Simulation summary

| Formula | Space group | Theory | Result | measured |
|---|---|---|---|---|
| triclinic V2NbO6 | No. 1 | r2SCAN+DMFT at 600 K, paramagnetic | maximum instantaneous local moment along a single axis (DMFT) 2.15 Bohr magnetons; largest screened local moment along one axis from paramagnetic DMFT 1.90 Bohr magnetons | - |
| monoclinic Ni3LiO4 | No. 12 | r2SCAN+DMFT at 600 K, paramagnetic | maximum instantaneous local moment along a single axis (DMFT) 1.90 Bohr magnetons; largest screened local moment along one axis from paramagnetic DMFT 1.86 Bohr magnetons | - |
| tetragonal Ni2ZnO4 | No. 88 | r2SCAN+DMFT at 600 K, paramagnetic | maximum instantaneous local moment along a single axis (DMFT) 1.31 Bohr magnetons; largest screened local moment along one axis from paramagnetic DMFT 0.96 Bohr magnetons | - |
| BaFe2(P2O7)2 | P-1 | PBEsol+DMFT at 600 K, paramagnetic | maximum instantaneous local moment along a single axis (DMFT) 4.75 Bohr magnetons; largest screened local moment along one axis from paramagnetic DMFT 4.73 Bohr magnetons; DMFT band gap in the paramagnetic phase 4.87 eV | - |
| β-VTeO4 | P21/c | r2SCAN+DMFT at 600 K, paramagnetic | maximum instantaneous local moment along a single axis (DMFT) 1.58 Bohr magnetons; largest screened local moment along one axis from paramagnetic DMFT 1.01 Bohr magnetons; DMFT band gap in the paramagnetic phase 1.79 eV | - |
| rhombohedral MnMgN2 | No. 166 | PBEsol+DMFT at 600 K, paramagnetic | maximum instantaneous local moment along a single axis (DMFT) 3.19 Bohr magnetons; largest screened local moment along one axis from paramagnetic DMFT 2.94 Bohr magnetons; PM-state E_gap (DMFT) 1.4 eV | - |
| rhombohedral Ni4MgO8 | No. 166 | r2SCAN+DMFT at 600 K, paramagnetic | maximum instantaneous local moment along a single axis (DMFT) 1.87 Bohr magnetons; largest screened local moment along one axis from paramagnetic DMFT 1.83 Bohr magnetons; DMFT band gap in the paramagnetic phase 1.2 eV | - |
| Ruddlesden-Popper Fe2Sr3O6 | No. 139 | PBEsol+DMFT at 600 K, paramagnetic | maximum instantaneous local moment along a single axis (DMFT) 4.68 Bohr magnetons; largest screened local moment along one axis from paramagnetic DMFT 4.60 Bohr magnetons; DMFT band gap in the paramagnetic phase 2.3 eV | - |
| orthorhombic Ti2NiO5 | No. 63 | PBEsol+DMFT at 600 K, paramagnetic | maximum instantaneous local moment along a single axis (DMFT) 1.90 Bohr magnetons; largest screened local moment along one axis from paramagnetic DMFT 1.85 Bohr magnetons; PM-state E_gap (DMFT) 2.3 eV | - |
| schafarzikite-type CoAs2O4 | - | PBEsol+DMFT at 600 K, paramagnetic | maximum instantaneous local moment along a single axis (DMFT) 2.90 Bohr magnetons; largest screened local moment along one axis from paramagnetic DMFT 2.87 Bohr magnetons; DMFT band gap in the paramagnetic phase 2.8 eV | - |
| LiNi3AlO5 | C2/m | r2SCAN+DMFT at 600 K, paramagnetic | maximum instantaneous local moment along a single axis (DMFT) 1.92 Bohr magnetons; largest screened local moment along one axis from paramagnetic DMFT 1.90 Bohr magnetons; DMFT band gap in the paramagnetic phase 5.3 eV | - |
| hexagonal Mn3Mg2O8 | No. 186 | PBEsol+DMFT at 600 K, paramagnetic | maximum instantaneous local moment along a single axis (DMFT) 3.15 Bohr magnetons; largest screened local moment along one axis from paramagnetic DMFT 2.96 Bohr magnetons; DMFT band gap in the paramagnetic phase 1.96 eV | - |
| Y5Mo2O12 | C2/m | r2SCAN+DMFT at 600 K, paramagnetic | maximum instantaneous local moment along a single axis (DMFT) 1.56 Bohr magnetons; largest screened local moment along one axis from paramagnetic DMFT 0.34 Bohr magnetons; PM-state E_gap (DMFT) 0.0 eV | - |
| triclinic LiMoO5P | No. 2 | r2SCAN+DMFT at 600 K, paramagnetic | maximum instantaneous local moment along a single axis (DMFT) 2.89 Bohr magnetons; largest screened local moment along one axis from paramagnetic DMFT 2.71 Bohr magnetons | - |
| monoclinic Mn3SnP4O16 | No. 6 | PBEsol+DMFT at 600 K, paramagnetic | maximum instantaneous local moment along a single axis (DMFT) 4.85 Bohr magnetons; largest screened local moment along one axis from paramagnetic DMFT 4.84 Bohr magnetons; DMFT band gap in the paramagnetic phase 2.61 eV | - |
| cubic CrAlF6 | No. 225 | r2SCAN+DMFT at 600 K, paramagnetic | maximum instantaneous local moment along a single axis (DMFT) 3.01 Bohr magnetons; largest screened local moment along one axis from paramagnetic DMFT 2.93 Bohr magnetons | - |
| Zn2VO4 | Imma | PBEsol+DMFT at 600 K, paramagnetic | maximum instantaneous local moment along a single axis (DMFT) 1.54 Bohr magnetons; largest screened local moment along one axis from paramagnetic DMFT 0.98 Bohr magnetons; DMFT band gap in the paramagnetic phase 0.0 eV | - |
| YVO3 | Pnma | PBEsol+DMFT at 600 K, paramagnetic | maximum instantaneous local moment along a single axis (DMFT) 2.13 Bohr magnetons; largest screened local moment along one axis from paramagnetic DMFT 1.92 Bohr magnetons; DMFT band gap in the paramagnetic phase 0.85 eV | optical gap 1.6 eV (at a low temperature, by spectroscopic ellipsometry, on a single crystal) |
| CuCrO2 | P63/mmc | r2SCAN+DMFT at 600 K, paramagnetic | maximum instantaneous local moment along a single axis (DMFT) 3.04 Bohr magnetons; largest screened local moment along one axis from paramagnetic DMFT 2.90 Bohr magnetons; DMFT band gap in the paramagnetic phase 2.2 eV | CuCrO2 (R-3m): band gap 3.2 eV |
| Ruddlesden-Popper Mn2Sr3O7 | - | PBEsol+DMFT at 600 K, paramagnetic | maximum instantaneous local moment along a single axis (DMFT) 3.14 Bohr magnetons; largest screened local moment along one axis from paramagnetic DMFT 2.93 Bohr magnetons; PM-state E_gap (DMFT) 1.1 eV | - |
| orthorhombic CrBaF5 | No. 19 | PBEsol+DMFT at 600 K, paramagnetic | maximum instantaneous local moment along a single axis (DMFT) 3.01 Bohr magnetons; largest screened local moment along one axis from paramagnetic DMFT 2.93 Bohr magnetons | - |
| orthorhombic V2LiO5 | No. 31 | PBEsol+DMFT at 600 K, paramagnetic | maximum instantaneous local moment along a single axis (DMFT) 1.62 Bohr magnetons; largest screened local moment along one axis from paramagnetic DMFT 0.96 Bohr magnetons; DMFT band gap in the paramagnetic phase 0.79 eV | - |
| perovskite VCdO3 | No. 62 | r2SCAN+DMFT at 600 K, paramagnetic | maximum instantaneous local moment along a single axis (DMFT) 1.56 Bohr magnetons; largest screened local moment along one axis from paramagnetic DMFT 0.64 Bohr magnetons; DMFT band gap in the paramagnetic phase 0.0 eV | - |
| CoCaSi2O6 pyroxene | - | PBEsol+DMFT at 600 K, paramagnetic | maximum instantaneous local moment along a single axis (DMFT) 2.90 Bohr magnetons; largest screened local moment along one axis from paramagnetic DMFT 2.88 Bohr magnetons | - |